Sc3AlO6 [No. 146] by HSE => theoretical energy band gap 6.2 eV
SnGeSi10 [No. 6] by mBJ => conduction-band effective mass 0.29 m_0
rock-salt lithium hydride by PBEsol+D3(BJ) => bulk modulus B 41 GPa [observed: bulk modulus = 32.4 GPa]
(11-20) ordered AlP0.5As0.5 surface [No. 160], 3.9 Å film by r²SCAN => theoretical smallest valence-to-conduction band gap at the same k-point 2.539 eV
Ti2TaMo3 [Cmmm], (010) surface, 4.6 Å film by WC => near-Fermi-level density of states (DOS, window half-width ≈ 0.2 eV) 1.414 states/eV per atom
(010) ordered Mg0.5Zn0.5O surface [No. 26], 5.6 Å film by MACE-MPA-0+D3(BJ) (machine-learned potential) => specific surface energy 1.5 J/m²
LuH2 (lutetium dihydride) [No. 139], neutral missing H atom (v(H)), under -2% of biaxial strain in the (001) plane, 24-atom cell, H-rich by GGA-PBEsol => defect formation enthalpy ΔH_f 1.4 eV
Ni7PtGeSi3 [No. 6] by GGA-PBEsol (remark: doubtful: it includes the strain energy of another functional's geometry) => alloy formation enthalpy from the Pm parent compounds Ni8GeSi3 and Pt8GeSi3 5.819 meV atom⁻¹
(100) ordered ZnSe0.5Te0.5 surface [No. 31], 8.3 Å film by HSE06@PBE => conduction band minimum below the vacuum level 3.1 eV
double perovskite cesium silver indium bromide [No. 225], Se incorporated on the Br sublattice (Se(Br)), 8.33% Se by r²SCAN => net magnetic moment of the simulation cell (spin only) 1 μ_B, largest atomic spin magnetic moment 0.472 μ_B
In2Ga3AlAs6 [No. 5] by HSE06@PBE => theoretical energy band gap 0.8 eV
TaNbTiN3 [No. 143], neutral Ta on the Ti site (Ta(Ti)), 36-atom cell by RPBE => near-Fermi-level density of states (DOS, window half-width ≈ 0.4 eV) 0.212 states/eV per atom
HfSiC2 [P63mc], neutral Si-on-C antisite (next to 1 Hf and 3 Si), under +0.8% of biaxial strain in the (0001) plane (on the ordered crystal's own axes), 32-atom cell by LDA => theoretical maximum gap around the Fermi energy 0.631 eV, theoretical energy separation between the highest filled and lowest empty states 0.631 eV
(010) SnGe2SeTe2 surface [No. 8], 10.4 Å film by GGA-PBEsol => conduction band minimum below the vacuum level 4.2 eV
Mo2Cr [I4/mmm], (110) surface, 10.9 Å film by GGA-PBEsol (remark: doubtful) => specific surface energy 3.2 J/m²
In5GaAl4P4As6 [No. 6] by PET-OMAD-S (machine-learned potential) => E_form -0.3 eV/atom
ordered InP0.5As0.5 [No. 156], neutral In on the P site (In(P)), 36-atom cell, from the pure elements by GGA-PBEsol (remark: doubtful) => defect formation enthalpy ΔH_f 2.2 eV
PbO [P4/nmm], sheet, 2 layers by rVV10 => ionization potential (IP) 4.5 eV
Nb [Im-3m], (110) surface, 4.7 Å film by r²SCAN => work function 4.5 eV [observed: work function = 4.63 eV ((110) face)]
(110) chalcopyrite silver gallium selenide surface [No. 122], 4.2 Å film by HSE06@PBE => conduction band minimum below the vacuum level 3.5 eV
Ge2BiSb3Te8 [Pm], neutral Cu interstitial, 28-atom cell by GGA-PBEsol => largest displacement of a host atom 0.376 Å
NiAs-type CrTe [P63/mmc], (10-10) surface, 7.0 Å film by MACE-MPA-0 (machine-learned potential) => specific surface energy 0.4 J/m²
(10-10) L11 NiCu surface [No. 166], 5.7 Å film by PW91 (remark: doubtful) => work function 4.7 eV
Fe2Co3PtNi2 [No. 47] by MACE-MPA-0 (machine-learned potential) => bulk modulus B 197 GPa